{"compound": "In5AlN4P2", "space_group": "P3m1", "system": "Zn substituting for In (site 5 of 5), 5% Zn", "method": "DFT (r2SCAN)", "unit-cell edge length a [Å]": 3.624, "c [Å]": 18.36, "average nearest-neighbor distance at the 3-coordinate dopant site [Å]": 2.105, "volume change per atom [%]": -1.456}
{"compound": "tetragonal intermetallic V2Ir9Ni", "space_group": "P4/mmm, tetragonal", "method": "DFT (r2SCAN)", "unit-cell edge length a [Å]": 3.800, "c [Å]": 11.38}
{"compound": "triclinic potassium rubidium lead chloride (KRb2Pb2Cl8)", "space_group": "P-1, triclinic", "method": "DFT (r2SCAN)", "unit-cell edge length a [Å]": 8.635, "lattice constant b [Å]": 9.056, "c [Å]": 9.305, "calculated density [g/cm³]": 2.768, "average nearest-neighbor distance ⟨d_NN⟩ [Å]": 2.859, "average distance from Pb to its 6 nearest neighbors [Å]": 2.830}
{"compound": "Mg2Zr4CN", "space_group": "P-3m1", "method": "DFT (r2SCAN)", "unit-cell edge length a [Å]": 3.319, "c [Å]": 15.64}
{"compound": "monoclinic Ag4CdGe2S7", "space_group": "Cc, monoclinic", "system": "arsenic substituting for sulfur (AsS) (site 2 of 7), 1 in 14", "method": "hybrid DFT (HSE06)", "unit-cell edge length a [Å]": 17.62, "lattice constant b [Å]": 6.901, "c [Å]": 10.76, "average nearest-neighbor distance at the 4-coordinate dopant site [Å]": 2.522, "volume change per atom [%]": 1.214}
{"compound": "rhombohedral GaAl4As2Sb3", "space_group": "R3m, rhombohedral", "system": "phosphorus substituting for antimony (PSb) (next to 3 Al and 1 Ga), 1 in 12", "method": "DFT (r2SCAN)", "unit-cell edge length a [Å]": 4.198, "c [Å]": 51.39, "average nearest-neighbor distance at the 4-coordinate dopant site [Å]": 2.418, "volume change per atom [%]": -1.857}
{"compound": "monoclinic tungsten molybdenum nitride (W7MoN8)", "space_group": "P2, monoclinic", "method": "DFT (r2SCAN)", "unit-cell edge length a [Å]": 5.696, "lattice constant b [Å]": 4.941, "c [Å]": 6.450}
{"compound": "orthorhombic intermetallic Li2Tl", "space_group": "Cmcm, orthorhombic", "method": "DFT (r2SCAN)", "unit-cell edge length a [Å]": 4.686, "lattice constant b [Å]": 10.21, "c [Å]": 4.749}
{"compound": "intermetallic MgSc3In2", "system": "film with its surfaces parallel to the (10-10) planes, about 9 Å thick ({211} on the underlying cubic axes)", "method": "DFT (PBEsol)", "unit-cell edge length a [Å]": 4.963, "lattice constant b [Å]": 12.19, "average nearest-neighbor distance ⟨d_NN⟩ [Å]": 2.985, "out-of-plane distance between the outermost atoms [Å]": 7.148}
{"compound": "Ba5SSe4", "space_group": "Immm", "system": "Cl substituting for Se (site 2 of 2), 1 in 20", "method": "DFT (r2SCAN)", "unit-cell edge length a [Å]": 4.658, "lattice constant b [Å]": 6.594, "c [Å]": 23.31, "average nearest-neighbor distance at the 6-coordinate dopant site [Å]": 3.389, "volume change per atom [%]": -0.528}
{"compound": "Sr2PbO4-type cadmium stannate", "system": "zirconium substituting for cadmium (ZrCd), 1 in 8", "method": "DFT (r2SCAN)", "unit-cell edge length a [Å]": 5.588, "lattice constant b [Å]": 10.03, "c [Å]": 3.241, "average nearest-neighbor distance at the 6-coordinate dopant site [Å]": 2.180, "volume change per atom [%]": 2.259}
{"compound": "monoclinic barium cadmium antimonide (Ba2Cd2Sb3)", "space_group": "C2/m, monoclinic", "system": "zinc substituting for cadmium (ZnCd) (site 1 of 2), 1 in 8", "method": "DFT (r2SCAN)", "unit-cell edge length a [Å]": 18.23, "lattice constant b [Å]": 4.851, "c [Å]": 13.49, "average nearest-neighbor distance at the 4-coordinate dopant site [Å]": 2.835, "volume change per atom [%]": -0.892}
{"compound": "triclinic tantalum niobium carbide (TaNbC2)", "space_group": "P-1, triclinic", "method": "DFT (r2SCAN)", "unit-cell edge length a [Å]": 3.163, "lattice constant b [Å]": 5.476, "c [Å]": 10.49}
{"compound": "monoclinic Co2AsO4Cl", "space_group": "P2_1/m, monoclinic", "system": "silicon substituting for arsenic (SiAs), 1 in 4", "method": "DFT (r2SCAN)", "unit-cell edge length a [Å]": 4.925, "lattice constant b [Å]": 6.582, "c [Å]": 6.744, "average nearest-neighbor distance at the 4-coordinate dopant site [Å]": 1.634, "volume change per atom [%]": -1.816}
{"compound": "Ti5C3Si2 MAX phase", "method": "DFT (r2SCAN)", "unit-cell edge length a [Å]": 3.065, "c [Å]": 45.67}
{"compound": "Fe3Si", "space_group": "Fm-3m", "system": "Sb substituting for Si, 1 in 8", "method": "DFT (PBEsol)", "unit-cell edge length a [Å]": 5.576, "average nearest-neighbor distance at the 8-coordinate dopant site [Å]": 2.496, "volume change per atom [%]": 2.663}
{"compound": "orthorhombic thallium aluminum fluoride (Tl2AlF5)", "space_group": "Cmcm, orthorhombic", "system": "mercury substituting for thallium (HgTl), 1 in 8", "method": "hybrid DFT (HSE06)", "unit-cell edge length a [Å]": 9.048, "lattice constant b [Å]": 8.985, "c [Å]": 7.454, "average nearest-neighbor distance at the 10-coordinate dopant site [Å]": 3.014, "volume change per atom [%]": -0.423}
{"compound": "orthorhombic CdHg4S4Se", "space_group": "Imm2, orthorhombic", "method": "DFT (r2SCAN)", "unit-cell edge length a [Å]": 4.229, "lattice constant b [Å]": 4.231, "c [Å]": 29.84, "calculated density [g/cm³]": 6.979, "average nearest-neighbor distance ⟨d_NN⟩ [Å]": 2.577, "average distance from Cd to its 4 nearest neighbors [Å]": 2.554}
{"compound": "trigonal intermetallic CaPdSn", "space_group": "P31m, trigonal", "system": "silver substituting for palladium (AgPd) (next to 6 Ca and 3 Sn), 1 in 9", "method": "DFT (r2SCAN)", "unit-cell edge length a [Å]": 7.448, "c [Å]": 4.221, "average nearest-neighbor distance at the 9-coordinate dopant site [Å]": 3.054, "volume change per atom [%]": 0.922}
{"compound": "orthorhombic intermetallic TaNb2Mo5", "space_group": "Fmmm, orthorhombic", "method": "DFT (r2SCAN)", "unit-cell edge length a [Å]": 6.399, "lattice constant b [Å]": 6.405, "c [Å]": 12.81, "calculated density [g/cm³]": 10.71, "average nearest-neighbor distance ⟨d_NN⟩ [Å]": 2.766, "average distance from Nb to its 8 nearest neighbors [Å]": 2.782}
{"compound": "tetragonal FeGa3 (iron trigallide)", "space_group": "P4_2/mnm, tetragonal", "system": "scandium substituting for iron (ScFe), 1 in 8", "method": "DFT (r2SCAN)", "unit-cell edge length a [Å]": 6.321, "c [Å]": 6.463, "average nearest-neighbor distance at the 9-coordinate dopant site [Å]": 2.644, "volume change per atom [%]": 3.916}
{"compound": "triclinic As2Te3 (arsenic tritelluride)", "space_group": "P-1, triclinic", "system": "sulfur substituting for arsenic (SAs), 1 in 18", "method": "r2SCAN+D3(BJ)", "unit-cell edge length a [Å]": 4.077, "lattice constant b [Å]": 4.039, "c [Å]": 10.10, "average nearest-neighbor distance at the 6-coordinate dopant site [Å]": 3.063, "volume change per atom [%]": 0.118}
{"compound": "rhombohedral indium gallium nitride (In5GaN6)", "space_group": "R3, rhombohedral", "system": "carbon substituting for nitrogen (CN) (site 4 of 4), 1 in 12", "method": "DFT (r2SCAN)", "unit-cell edge length a [Å]": 6.039, "c [Å]": 17.06, "average nearest-neighbor distance at the 4-coordinate dopant site [Å]": 2.133, "volume change per atom [%]": 0.763}
{"compound": "cubic WO2 (tungsten dioxide)", "space_group": "Fm-3m, cubic", "system": "indium substituting for tungsten (InW), 1 in 8", "method": "DFT (r2SCAN)", "unit-cell edge length a [Å]": 4.938, "average nearest-neighbor distance at the 8-coordinate dopant site [Å]": 2.295, "volume change per atom [%]": 2.134}
{"compound": "monoclinic beryllium cadmium mercury telluride (BeCdHgTe3)", "space_group": "Cm, monoclinic", "method": "hybrid DFT (HSE06)", "unit-cell edge length a [Å]": 14.61, "lattice constant b [Å]": 4.376, "c [Å]": 6.322, "calculated density [g/cm³]": 6.420, "average nearest-neighbor distance ⟨d_NN⟩ [Å]": 2.577, "β angle of the conventional unit cell [deg]": 115.6}
{"compound": "monoclinic Ga2Te5 (digallium pentatelluride)", "space_group": "C2/m, monoclinic", "method": "r2SCAN+D3(BJ)", "unit-cell edge length a [Å]": 13.36, "lattice constant b [Å]": 4.176, "c [Å]": 9.937, "calculated density [g/cm³]": 5.764, "average nearest-neighbor distance ⟨d_NN⟩ [Å]": 2.664, "β angle of the conventional unit cell [deg]": 126.1, "observed": "Ga2Te5 (tetragonal, I4/m): density 5.85 g/cm³"}
{"compound": "hexagonal gadolinium silver silicide (GdAgSi)", "space_group": "P-62m, hexagonal", "system": "yttrium substituting for gadolinium (YGd), 1 in 9", "method": "DFT (PBEsol)", "unit-cell edge length a [Å]": 6.983, "c [Å]": 4.182, "average nearest-neighbor distance at the 15-coordinate dopant site [Å]": 3.243, "volume change per atom [%]": -0.186}
{"compound": "CaNi2", "space_group": "P63/mmc", "method": "DFT (PBEsol)", "unit-cell edge length a [Å]": 4.988, "c [Å]": 8.234, "calculated density [g/cm³]": 5.896, "average nearest-neighbor distance ⟨d_NN⟩ [Å]": 2.625, "shortest interatomic contact [Å]": 2.466}
{"compound": "hexagonal strontium manganese nitride (Sr3MnN3)", "space_group": "P6_3/m, hexagonal", "method": "DFT (r2SCAN)", "unit-cell edge length a [Å]": 7.631, "c [Å]": 5.279, "observed": "a = 7.642 Å"}
{"compound": "Zr3Ge2SiN8", "space_group": "Imm2", "system": "Bi substituting for Zr (6-fold site), 1 in 6", "method": "DFT (PBEsol)", "unit-cell edge length a [Å]": 5.926, "lattice constant b [Å]": 6.279, "c [Å]": 9.143, "average nearest-neighbor distance at the 6-coordinate dopant site [Å]": 2.334, "volume change per atom [%]": 2.617}
{"compound": "trigonal scandium platinum copper germanide (Sc3Pt3CuGe2)", "space_group": "P31m, trigonal", "system": "zirconium substituting for scandium (ZrSc), 1 in 9", "method": "DFT (r2SCAN)", "unit-cell edge length a [Å]": 6.607, "c [Å]": 3.964, "average nearest-neighbor distance at the 11-coordinate dopant site [Å]": 2.934, "volume change per atom [%]": 0.123}
{"compound": "trigonal scandium nickel boride (ScNi2B)", "space_group": "P3_212, trigonal", "system": "silver substituting for nickel (AgNi), 1 in 18", "method": "DFT (r2SCAN)", "unit-cell edge length a [Å]": 4.869, "c [Å]": 7.164, "average nearest-neighbor distance at the 2-coordinate dopant site [Å]": 2.143, "volume change per atom [%]": 1.895}